Computed values

PET-OMat-S (machine-learned potential) run on InGaAsSb [R3m], +0.5% biaxial strain in the (0001) plane finished: average volume per atom = 30 Å3/atom
PW91 run on δ-NbN finished: average volume per atom = 11 Å3/atom; vs observed: volume 10.57 Å³/atom (diffraction)
PET-OMat-S (machine-learned potential) run on Pb2Hf2N3F3 [Pmmm], at 16 GPa finished: average volume per atom = 14 Å3/atom
PW91 run on 3R-CaSi₂, (0001) biaxial strain, ε = +1.2% finished: N(E) within ~0.2 eV of EF = 0.234 states/eV per atom, average Fermi velocity = 4.044 10⁵ m/s
PBEsol run on ScTlS2 [P63/mmc], +2% biaxial strain in the (10-10) plane, other dimensions held finished: E(ε) − E(0) = 7.378 meV per atom, average in-plane stress (σxx + σyy)/2 (tensile > 0) = 2.539 GPa
LDA run on beta-Co finished: average Fermi velocity = 3.367 10⁵ m/s, G_VRH = 127.6 GPa, isotropic Young's modulus in the Voigt–Reuss–Hill (VRH) scheme = 330.9 GPa, single-crystal elastic constant C11 = 370.1 GPa, single-crystal elastic constant C12 = 221.7 GPa, largest local magnetic moment (spin contribution) = 1.483 μB; vs observed: Young's modulus 199.7 GPa (β (fcc), 298 K), C11 225 GPa (298 K), C12 160 GPa (298 K); Co (P63/mmc): shear modulus 77 GPa (polycrystal, 298 K); Co (cubic close-packed (fcc), nanocrystalline, Fm-3m): ordered moment 1.8 μB (film, 21.6 nm, for Co, 300 K, SQUID magnetometry)
LAK run on orthorhombic NbTaSi₂ [Pmmm, No. 47] finished: N(E) within ~0.2 eV of EF = 0.427 states/eV per atom, average Fermi velocity = 7.923 10⁵ m/s
Stillinger-Weber (force field) run on tetragonal CdZn₄S₅ [I4̄m2, No. 119] finished: average volume per atom = 21 Å3/atom
rev-vdW-DF2 run on trigonal ReWS₃Te [P3m1, No. 156] finished: ρ_calc = 8.280 g/cm3, mean nearest-neighbour distance = 2.465 Å, a-axis length = 3.317 Å, unit-cell parameter c = 12.50 Å, avg. NN distance at the Re site (6 neighbors) = 2.403 Å
LDA run on rhombohedral HfZrTiTe₆ [R3, No. 146] finished: calculated E_gap = 0.0 eV
SevenNet-0 (machine-learned potential) run on TiFe [Pm-3m] (remark: without LO-TO splitting) finished: maximum zone-center phonon frequency (no LO-TO splitting) = 217 cm^-1
PBE run on vacancy-ordered double perovskite Cs2WCl6 [Fm-3m] finished: N(E) within ~0.2 eV of EF = 1.471 states/eV per atom, G_VRH = 4.66 GPa, isotropic Young's modulus in the Voigt–Reuss–Hill (VRH) scheme = 11.97 GPa, single-crystal elastic constant C11 = 14.13 GPa, single-crystal elastic constant C12 = 6.83 GPa, single-crystal elastic constant C44 = 5.49 GPa
r²SCAN+rVV10 run on orthorhombic Al₄PAs₃ [Amm2, No. 38] finished: calculated direct gap Eg,dir = 1.714 eV
r2SCAN run on TaNb3N4 [Imm2] finished: average volume per atom = 11 Å3/atom
PET-MAD-S 1.6 (machine-learned potential) run on NbNO [I41md], +3% biaxial strain in the (001) plane finished: E(ε) − E(0) = 23.63 meV per atom, average in-plane stress (σxx + σyy)/2 (tensile > 0) = 10.07 GPa
r2SCAN run on tetragonal Ge₂HfSnO₆ [I4mm, No. 107], at 6 GPa finished: me* = 0.48 mₑ
PET-OMAD-S (machine-learned potential) run on PtGe [I-4m2] finished: average volume per atom = 17 Å3/atom; vs observed: PtGe (Pnma): volume 16.08 Å³/atom (diffraction)
PBEsol run on orthorhombic ZrGe₃O₈ [Immm, No. 71] finished: me* = 0.27 mₑ
PBEsol run on tetragonal Cs₂PbSnCl₆ [P4/m, No. 83], -2% uniaxial deformation along [110] finished: average volume per atom = 33 Å3/atom
vdW-DF run on trigonal Hg₃S₂Te [P3m1, No. 156] finished: lowest zone-center optical phonon frequency (negative if imaginary) = 10.33 cm^-1
PBE run on cubic BaTiO₃, +2% [001] uniaxial strain, lateral dimensions fixed finished: me* = 0.63 mₑ; vs observed: BaTiO3 (P4mm): electron mass 6.5 m_e (n-type)
PET-OMat-S (machine-learned potential) run on NiAg3 [Pm-3m] finished: lowest zone-center optical phonon frequency (negative if imaginary) = 106.9 cm^-1
rev-vdW-DF2 run on orthorhombic Zn₃CdO₄ [Cmm2, No. 35] finished: ρ_calc = 7.004 g/cm3, mean nearest-neighbour distance = 2.186 Å, a-axis length = 5.553 Å, b-axis lattice constant = 6.050 Å, unit-cell parameter c = 5.258 Å, avg. NN distance at the Cd site (2 neighbors) = 2.285 Å
PBE+D3(BJ) run on trigonal MoReSSe₃ [P3m1, No. 156], at 1 GPa finished: volume change = -1.982 %